* ordered Sn₀.₃₇₅Si₀.₃₇₅Ge₀.₂₅ (space group P1, #1): r²SCAN volume 24 Å³ per atom
* ordered Sn₀.₂₅Ge₀.₂₅Si₀.₅O₂ (space group C2, #5): MACE-MPA-0 (machine-learned potential) volume 17 Å³ per atom
* Pb₃HgSeTe₃ (space group Amm2, #38): GGA-PBE volume 35 Å³ per atom
* Ta₂WPtSi₄ (space group Pm, #6): PET-OMat-S (machine-learned potential) volume 15 Å³ per atom
* ordered BiSbS₁.₅Te₀.₂₅Se₁.₂₅ (space group Pm, #6): MACE-MPA-0+D3(BJ) (machine-learned potential) volume 27 Å³ per atom
* Ni3Pt5GeSi3 (space group Pm): GGA-PBE volume 14 Å³ per atom
* luzonite Al₀.₂₅Ga₀.₇₅As (space group P4̄3m, #215): GGA-PBE volume 24 Å³ per atom
* ZrTiO4 (space group I-4m2): GGA-PBE volume 13 Å³ per atom
* Y₂Sc₂In₂GaN₇ (space group Imm2, #44): PET-OMat-S (machine-learned potential) volume 13 Å³ per atom
* PdNiSi₂ (space group Pmm2, #25): SevenNet-l3i5 (machine-learned potential) (remark: doubtful: it relaxed to a cell whose proportions differ from the given one's by over 8%) volume 13 Å³ per atom
* ordered In₀.₇₅Al₀.₁₂₅Ga₀.₁₂₅Se (space group P4̄2m, #111): PW91 volume 28 Å³ per atom
* ordered YSc₀.₅Al₂.₅N₄ (space group P1, #1): MACE-MPA-0 (machine-learned potential) volume 12 Å³ per atom
* ordered SrHf₀.₅Ti₀.₅O₃ (space group I4/m, #87): LDA+U volume 12 Å³ per atom
* Ta2O5 (space group Pmmn): GGA-PBEsol volume 14 Å³ per atom [experimental value: Ta2O5 (Pmmm): volume 12.73 Å³/atom (diffraction)]
* Hf₃MoN₂ (space group Amm2, #38): SevenNet-0 (machine-learned potential) volume 15 Å³ per atom
* Li₂AuP (space group P6₃/mmc, #194): PET-OMat-S (machine-learned potential) volume 15 Å³ per atom
* Al2AsP (space group Cm): GGA-PBEsol volume 22 Å³ per atom
* WMo (space group Cmmm): DFT-LDA volume 15 Å³ per atom
* Co₂Al₅ (space group C2/m, #12): GGA-PBE volume 13 Å³ per atom [experimental value: Co2Al5 (P63/mmc): volume 13.67 Å³/atom (diffraction)]
* ordered Cd₀.₅Zn₀.₅O (space group R3m, #160): PET-OMat-S (machine-learned potential) volume 15 Å³ per atom
* TaWS2Te2 (space group Cm): rev-vdW-DF2 volume 22 Å³ per atom
* Sn₂CGe (space group P6₃mc, #186): GGA-PBEsol volume 22 Å³ per atom
* L11 PtCu (space group R3̄m, #166): MACE-MPA-0 (machine-learned potential) volume 14 Å³ per atom
* rock-salt ScAs (space group Fm-3m): SCAN volume 20 Å³ per atom [experimental value: volume 20.39 Å³/atom (diffraction)]
* Nb₂ZrSnO₈ (space group I4̄2m, #121): MACE-MPA-0 (machine-learned potential) volume 11 Å³ per atom
* ordered GaAl₀.₇₅In₀.₂₅O₃ (space group R3, #146): MACE-MPA-0 (machine-learned potential) volume 10 Å³ per atom
* γ-MoC (space group P-6m2): DFT-LDA volume 10 Å³ per atom
* In₂GaP₃ (space group P1, #1): PET-OMAD-S (machine-learned potential) volume 24 Å³ per atom
* ordered ZnTe₀.₅Se₀.₂₅S₀.₂₅ (space group P4̄2m, #111): Stillinger-Weber (force field) volume 25 Å³ per atom
* GeHf₂O₆ (space group C222, #21): GGA-PBEsol volume 22 Å³ per atom
* TaMoSe₄ (space group Cm, #8): r2SCAN+D3(BJ) volume 21 Å³ per atom
* In₆Ga₆P₉Sb₂As (space group Pm, #6): PET-OMat-S (machine-learned potential) volume 25 Å³ per atom